Formula	Space group	Case	Theory	Remark	Work function [eV]	experimental value
tetragonal NiAl$_{4}$	No. 87	(001)-oriented surface, 9.7 Å film	revPBE	-	4.12	-
tetragonal TiAu$_{2}$	No. 139	(110)-oriented surface, 9.7 Å film	DFT-LDA	-	5.02	-
tetragonal LaSbTe	No. 129	(001)-oriented surface, 9.4 Å film	DFT (PBEsol)	doubtful	5.20	-
MoReS$_{4}$	-	freestanding sheet	HSEsol	doubtful: this k-mesh is coarse for a metal	4.83	-
Zr2CSn MAX phase	P63/mmc	(11-20) surface, 6.8 Å film	r2SCAN meta-GGA	-	3.26	-
Mn2ZnAl	P4/mmm	(110) surface, 7.7 Å film	DFT (PBEsol)	-	4.45	-
Pd (palladium)	-	(111)-oriented film, about 9 Å thick	DFT (PBE)	-	5.23	-
Ag (elemental silver)	-	(001)-oriented film, about 8 Å thick, with Co for the outermost Ag	DFT-LDA	-	4.33	-
Ga$_{2}$Cu	-	(110)-oriented film, about 10 Å thick	DFT-LDA	-	4.63	-
NaFeAs	P4/nmm	(100) surface, 9.8 Å film	DFT-LDA	doubtful	3.66	NaFeAs (P4/nmm): work function 2.45 eV (on the (001) face, by laser photoemission, on a cleaved crystal)
AuPdSn2	P-3m1	(11-20) surface, 8.5 Å film	DFT (PBEsol)	-	4.50	-
L12 MnNi3	Pm-3m	(111) surface, 4.1 Å film	DFT (PBEsol)	-	4.59	-
NbSSe	-	sheet	r2SCAN meta-GGA	doubtful	5.94	-
trigonal TaNbC	No. 156	(11-20)-oriented surface, 7.8 Å film	r2SCAN meta-GGA	-	3.46	-
TiMoN2	P-6m2	(11-20) surface, 8.6 Å film	DFT (PBE)	-	3.70	-
hexagonal CdIn$_{3}$	No. 194	(0001)-oriented surface, 5.4 Å film	DFT (PBE)	-	3.97	-
CoFe	-	(010)-oriented film, about 12 Å thick ({110} on the underlying cubic axes), with Mo for the outermost Fe	DFT-LDA	-	4.57	-
tetragonal NbP (niobium phosphide)	No. 109	(110)-oriented surface, 7.1 Å film	r2SCAN meta-GGA	-	3.91	-
TaNbN2	Imm2	(100) surface, 8.8 Å film	DFT (PBEsol)	-	4.32	-
ordered PtSe$_{1.5}$Te$_{0.5}$	-	freestanding sheet	DFT-LDA	doubtful	4.84	-
HfMoN2	P-6m2	(11-20) surface, 4.5 Å film	DFT (PBEsol)	-	3.76	-
rutile-type ruthenium oxide	-	(001)-oriented surface, 7.7 Å film	WC	-	4.33	RuO2 (tetragonal, P42/mnm): work function 5.2 eV
orthorhombic TiNiGe$_{2}$	No. 31	(100)-oriented surface, 3.9 Å film	DFT (PBEsol)	-	4.53	-
CuTe (copper(II) telluride)	-	neutral copper vacancy in a sheet, 32-atom cell	DFT (PBE)	-	4.72	-